Computed values

| Compound | Space group | experiment | Theory | Remark | Result |
|---|---|---|---|---|---|
| double perovskite La<sub>2</sub>FeCrO<sub>6</sub> | P2<sub>1</sub>/c, no. 14 | - | r2SCAN | - | highest magnetic moment on any atom 3.86 Bohr magnetons; magnetic polarization J 0.20 T; energy by which FM order is favored over the best competing order -61 meV per magnetic atom |
| LiNi<sub>2</sub>AlO<sub>4</sub> | Cmmm, no. 65 | - | r2SCAN+U | - | highest magnetic moment on any atom 1.64 Bohr magnetons; magnetic polarization J 0.00 T; energy by which FM order is favored over the best competing order -124.9 meV per magnetic atom |
| Sr<sub>3</sub>Fe<sub>2</sub>O<sub>5</sub>I<sub>2</sub> | I4/mmm, no. 139 | - | r2SCAN | - | highest magnetic moment on any atom 3.59 Bohr magnetons; magnetic polarization J 0.00 T; energy by which FM order is favored over the best competing order -366 meV per magnetic atom |
| CsRuP | P4/nmm, no. 129 | - | r2SCAN+rVV10 | - | highest magnetic moment on any atom 0.01 Bohr magnetons; magnetic polarization J 0.01 T; abs(P(E<sub>F</sub>)) 25 % |
| GdNiSi<sub>2</sub> | Cmcm, no. 63 | - | r2SCAN+rVV10 | - | highest magnetic moment on any atom 7.07 Bohr magnetons; magnetic polarization J 0.00 T; abs(P(E<sub>F</sub>)) 0.0 %; energy by which FM order is favored over the best competing order -7 meV per magnetic atom |
| BaCo<sub>2</sub>O<sub>4</sub> | I-4, no. 82 | - | r2SCAN+U | - | highest magnetic moment on any atom 2.74 Bohr magnetons; magnetic polarization J 0.00 T |
| Er<sub>2</sub>TiIr<sub>2</sub>Si<sub>3</sub> | Cmcm, no. 63 | - | r2SCAN | 4f moments left out; the magnetic order is undecided | highest magnetic moment on any atom 0.08 Bohr magnetons; magnetic polarization J 0.01 T; abs(P(E<sub>F</sub>)) 7 %; energy by which FM order is favored over the best competing order 0.3 meV per magnetic atom |
| EuTl<sub>3</sub> | P6<sub>3</sub>/mmc, no. 194 | - | r2SCAN | - | highest magnetic moment on any atom 6.99 Bohr magnetons; magnetic polarization J 0.00 T; abs(P(E<sub>F</sub>)) 0.0 %; energy by which FM order is favored over the best competing order -26 meV per magnetic atom |
| Ba<sub>2</sub>CrS<sub>3</sub> | P4/nmm, no. 129 | - | r2SCAN | - | highest magnetic moment on any atom 3.30 Bohr magnetons; magnetic polarization J 0.28 T; abs(P(E<sub>F</sub>)) 100 %; energy by which FM order is favored over the best competing order 0.0 meV per magnetic atom |
| TaCoNi | Imma, no. 74 | - | r2SCAN | - | highest magnetic moment on any atom 1.36 Bohr magnetons; magnetic polarization J 0.00 T; abs(P(E<sub>F</sub>)) 0.0 %; energy by which FM order is favored over the best competing order -37 meV per magnetic atom |
| Cs3Mn4P3Cl2 | P4/mmm | - | r2SCAN | - | highest magnetic moment on any atom 3.78 Bohr magnetons; magnetic polarization J 0.00 T; energy by which FM order is favored over the best competing order -384 meV per magnetic atom |
| VAs | P63/mmc | - | r2SCAN | - | highest magnetic moment on any atom 1.56 Bohr magnetons; magnetic polarization J 0.00 T; abs(P(E<sub>F</sub>)) 0.0 %; energy by which FM order is favored over the best competing order -92 meV per magnetic atom |
| CuOsF6 | P-1 | - | HSE06 | - | highest magnetic moment on any atom 1.02 Bohr magnetons; magnetic polarization J 0.00 T |
| RbTcF<sub>4</sub> | C2/c, no. 15 | - | r2SCAN+rVV10 | - | highest magnetic moment on any atom 2.27 Bohr magnetons; magnetic polarization J 0.47 T |
| NaMnSnO<sub>4</sub> | Pnma, no. 62 | - | r2SCAN+U+rVV10 | - | highest magnetic moment on any atom 3.36 Bohr magnetons; magnetic polarization J 0.00 T; energy by which FM order is favored over the best competing order -35 meV per magnetic atom |
| ZrWFe | Cmcm, no. 63 | - | PBE | - | highest magnetic moment on any atom 1.32 Bohr magnetons; magnetic polarization J 0.00 T; abs(P(E<sub>F</sub>)) 0.0 %; energy by which FM order is favored over the best competing order -3 meV per magnetic atom |
| PbMnO<sub>3</sub> | Pnma, no. 62 | - | r2SCAN | - | highest magnetic moment on any atom 2.40 Bohr magnetons; magnetic polarization J 0.00 T; energy by which FM order is favored over the best competing order -120 meV per magnetic atom |
| U2Rh6B | Fm-3m | - | r2SCAN | - | highest magnetic moment on any atom 1.64 Bohr magnetons; magnetic polarization J 0.15 T; abs(P(E<sub>F</sub>)) 78 %; energy by which FM order is favored over the best competing order 64 meV per magnetic atom |
| CaZr<sub>3</sub>Co<sub>2</sub>Si<sub>4</sub> | Cm, no. 8 | - | r2SCAN | the magnetic order is undecided | highest magnetic moment on any atom 0.89 Bohr magnetons; magnetic polarization J 0.00 T; abs(P(E<sub>F</sub>)) 0.0 %; energy by which FM order is favored over the best competing order -2 meV per magnetic atom |
| Cs<sub>3</sub>NiGeO<sub>5</sub> | Cm, no. 8 | - | r2SCAN+U | the magnetic order is undecided | highest magnetic moment on any atom 0.82 Bohr magnetons; magnetic polarization J 0.05 T; energy by which FM order is favored over the best competing order 0.0 meV per magnetic atom |
| Sr2FeReO6 | Fm-3m | Sr2FeReO6 (I4/m): saturation moment per atom 0.323 μB (polycrystal, 4 K, extraction magnetometry at 30 T) | r2SCAN+U | - | highest magnetic moment on any atom 3.86 Bohr magnetons; magnetic polarization J 0.28 T; abs(P(E<sub>F</sub>)) 100 %; energy by which FM order is favored over the best competing order 32 meV per magnetic atom |
| Ti3Pt3Al2 | R-3m | - | r2SCAN | - | highest magnetic moment on any atom 0.64 Bohr magnetons; magnetic polarization J 0.24 T; abs(P(E<sub>F</sub>)) 52 %; energy by which FM order is favored over the best competing order 10 meV per magnetic atom |
| FeCo<sub>6</sub>Cu | Fm-3m, no. 225 | - | r2SCAN | - | highest magnetic moment on any atom 2.91 Bohr magnetons; magnetic polarization J 1.83 T; abs(P(E<sub>F</sub>)) 67 %; energy by which FM order is favored over the best competing order 133 meV per magnetic atom |
| Mn<sub>2</sub>Ni<sub>2</sub>N | P4/mmm, no. 123 | - | r2SCAN | - | highest magnetic moment on any atom 4.10 Bohr magnetons; magnetic polarization J 0.00 T; abs(P(E<sub>F</sub>)) 0.0 %; energy by which FM order is favored over the best competing order -85 meV per magnetic atom |
| PdClF | Pmn21 | - | r2SCAN | - | highest magnetic moment on any atom 1.12 Bohr magnetons; magnetic polarization J 0.00 T; energy by which FM order is favored over the best competing order -148 meV per magnetic atom |
| K2CuFeCl6 | P4/mnc | - | r2SCAN+rVV10 | - | highest magnetic moment on any atom 3.83 Bohr magnetons; magnetic polarization J 0.00 T; energy by which FM order is favored over the best competing order -67 meV per magnetic atom |
| FeMoCl<sub>6</sub> | P2, no. 3 | - | r2SCAN+U+rVV10 | - | highest magnetic moment on any atom 4.02 Bohr magnetons; magnetic polarization J 0.13 T; energy by which FM order is favored over the best competing order -75.3 meV per magnetic atom |
| BaRuO<sub>3</sub> | P6<sub>3</sub>/mmc, no. 194 | BaRuO3 (3C cubic perovskite, Pm-3m): saturation moment per atom 0.16 μB | r2SCAN | - | highest magnetic moment on any atom 0.65 Bohr magnetons; magnetic polarization J 0.00 T; energy by which FM order is favored over the best competing order -19 meV per magnetic atom |
| CsNiCrBr<sub>6</sub> | F-43m, no. 216 | - | PBE | - | highest magnetic moment on any atom 3.03 Bohr magnetons; magnetic polarization J 0.21 T; abs(P(E<sub>F</sub>)) 66 %; energy by which FM order is favored over the best competing order 35 meV per magnetic atom |
| Mn<sub>2</sub>MoO<sub>4</sub> | C2/c, no. 15 | - | r2SCAN+U+rVV10 | - | highest magnetic moment on any atom 4.04 Bohr magnetons; magnetic polarization J 0.00 T; energy by which FM order is favored over the best competing order -90.2 meV per magnetic atom |
| Mn<sub>2</sub>SbTe | Pnma, no. 62 | - | r2SCAN | - | highest magnetic moment on any atom 4.13 Bohr magnetons; magnetic polarization J 0.00 T; abs(P(E<sub>F</sub>)) 0.0 %; energy by which FM order is favored over the best competing order -10 meV per magnetic atom |
| CoMn<sub>2</sub>Fe<sub>3</sub>O<sub>8</sub> | R-3m, no. 166 | - | r2SCAN+U | - | highest magnetic moment on any atom 3.99 Bohr magnetons; magnetic polarization J 0.68 T; energy by which FM order is favored over the best competing order -192 meV per magnetic atom |